Calculated properties

According to LDA, GePdV (space group No. 189) (remark: not the ground state) has a net magnetization of 0.35 μB/atom. According to r2SCAN+rVV10, NaMoAl2F6 (space group Fm-3m) (on the lattice of NaMoTl2F6) has a net magnetization of 0.30 μB/atom. According to r²SCAN, BaSrCaRuO6 (space group I-4) has a net magnetization of 0.20 μB/atom. At the LDA level, Co2Cu2NiPt (space group No. 123) (-1% isotropic strain within the (001) plane) shows a net magnetization of 0.65 μB/atom. According to r²SCAN, AlFe4GaPt4 (space group No. 10) has a net magnetization of 1.29 μB/atom. At the HSE06 level, D022 Pd3V (remark: doubtful: the run may have ended in a false, metastable or unconverged electronic or spin state) shows a net magnetization of 0.30 μB/atom. At the PBEsol level, CoPt2Ni (space group P4/mmm) shows a net magnetization of 0.86 μB/atom. According to optPBE-vdW, BaCrNiAs2 (space group I-4m2) (at 16 GPa) has a net magnetization of 0.37 μB/atom. At the r²SCAN level, FeNi3 (space group No. 123) (lattice parameters set to FePt3 values) (remark: doubtful) shows a net magnetization of 0.23 μB/atom. When unstrained FeNi3 (Pm-3m) is measured, the saturation moment per atom is 1.183 μB (magnetic induction). According to LDA (VWN), CuMnZn6 (space group No. 123) has a net magnetization of 0.37 μB/atom. At the HSEsol level, CuF4Sr (space group No. 140) shows a net magnetization of 0.17 μB/atom. At the HISS level, vanadium disulfide (space group No. 166) shows a net magnetization of 0.33 μB/atom. At the r²SCAN level, Al3Hf2Mn2 (space group No. 191) (remark: not the ground state) shows a net magnetization of 0.90 μB/atom. At the r²SCAN level, Ti2CuIn (space group P4/mmm) shows a net magnetization of 0.57 μB/atom. At the LDA (VWN) level, La2MnSn (space group R3m) (remark: not the ground state) shows a net magnetization of 0.69 μB/atom. According to r2SCAN+SOC, Cs2MoF5 (space group P4/mmm) (+1.5% biaxial strain in the (001) plane, other dimensions held) (remark: not the ground state) has a net magnetization of 0.37 μB/atom. According to PBEsol+SOC, Fe2Ga2Ge (space group No. 164) (remark: not the ground state) has a net magnetization of 0.64 μB/atom. According to r²SCAN, CoPt3 (space group C2/m) has a net magnetization of 0.78 μB/atom. Measurements on Co0.25Pt0.75 (Pm-3m) find a saturation moment per atom of 0.7 μB. According to LDA (VWN), Pd4NiAu (space group P4/mmm) (remark: doubtful) has a net magnetization of 0.28 μB/atom. According to LAK, FeIr2Rh (space group I-4m2) (at 2 GPa) has a net magnetization of 0.95 μB/atom. According to revM06, copper(III) fluoride (space group No. 12) (-1.6% isotropic strain within the (001) plane) has a net magnetization of 0.50 μB/atom. According to HSE06, AsCuMn (space group No. 129) (remark: not the ground state; doubtful: it relaxed to a cell whose proportions differ from the given one's by over 8%) has a net magnetization of 1.62 μB/atom. At the PBEsol level, As2AuCoPd2 (space group No. 115) shows a net magnetization of 0.22 μB/atom. At the rSCAN level, NiPt (space group P4/mmm) (on the lattice of RuPt) shows a net magnetization of 0.66 μB/atom. When unstrained Ni0.5Pt0.5 (alloy, Fm-3m) is measured, the saturation moment per atom is 0.22 μB (average moment per atom).